DFT results

Task: estimate the the RPA on the volume (on PBEsol's orbitals) result for rock-salt RbF in Fm-3m.
Answer: volume by the RPA 22.28 Å³ per atom
In the lab, it shows a volume of 22.43 Å³/atom (diffraction).

Q: What does r2SCAN meta-GGA give for CuMn2O6Sb in R3, rhombohedral?
A: The largest atomic moment is 4.02 μB, the magnetisation is 0.84 T and the lead of parallel spins over the best other order is 0.0 meV per magnetic atom.